Crystal	Space group	Case	Method	Remark	Result	experimental value
zinc-blende BeS	F-43m	-1% biaxial strain in the (110) plane	r2SCAN+D3(BJ)-ATM	-	calculated direct band gap 6.074 eV	-
LiAuP$_2$	C2/m, #12	-	WC	doubtful: the gap is so narrow that the bands may be crossed or inverted	calculated direct band gap 1.247 eV	-
Be$_2$CuGaS$_4$	I$\bar{4}$2m, #121	-	GW (G0W0@PBEsol)	-	calculated direct band gap 3.393 eV	-
LaOBr (lanthanum oxide bromide)	P4/nmm, #129	at 1.5 GPa	LDA+SOC	-	calculated direct band gap 3.204 eV	LaOBr (P4/nmm) at ambient pressure: band gap = 5.35 eV (powder, diffuse reflectance)
Pd$_3$MgO$_6$	Cmmm, #65	-	HISS	-	calculated direct band gap 1.864 eV	-
BiSbTe5	Cm	-	evGW0@r2SCAN	-	calculated direct band gap 0.762 eV	-
MgCdO2	R3m	-	GW (G0W0@r2SCAN)	-	calculated direct band gap 2.232 eV	-
CdHg2Zn2Se5	R3m	+3.6% biaxial strain in the (0001) plane, other dimensions held	HISS+SOC	-	calculated direct band gap 0.908 eV; E(ε) − E(0) 26.19 meV atom⁻¹; mean in-plane stress (negative in compression) 4.147 GPa	-
GaAl$_2$Sb$_3$	P3m1, #156	at 2 GPa	HSE06	-	calculated direct band gap 1.358 eV	-
YbWO$_4$	Cmmm, #65	-	PBEsol	4f levels left out	calculated direct band gap 1.355 eV	-
Sc$_2$In$_2$AlN$_5$	R3m, #160	-	HSE06	-	calculated direct band gap 3.398 eV; hole effective mass (harmonic mean over directions) 0.555 mₑ	-
ZrSiO4	I41/amd	+1.5% biaxial strain in the (110) plane	LC-ωPBE	-	calculated direct band gap 12.57 eV	-
Li$_5$GaO$_4$ (pentalithium gallate)	P2/m, #10	-	DD-r2SCANH	-	calculated direct band gap 7.349 eV	-
Sb2ScAlO6	R3m	+0.75% shear strain between [1-100] and [0001]	HSE06	-	calculated direct band gap 4.466 eV	-
Ga$_7$As$_4$Sb$_3$	R3m, #160	-	HISS+SOC	-	calculated direct band gap 0.149 eV	-
RbTaF$_6$ (rubidium hexafluorotantalate(V))	Fm$\bar{3}$m, #225	+3% uniaxial strain along [111], other dimensions held	GW (G0W0@r2SCAN)	-	calculated direct band gap 11.38 eV	-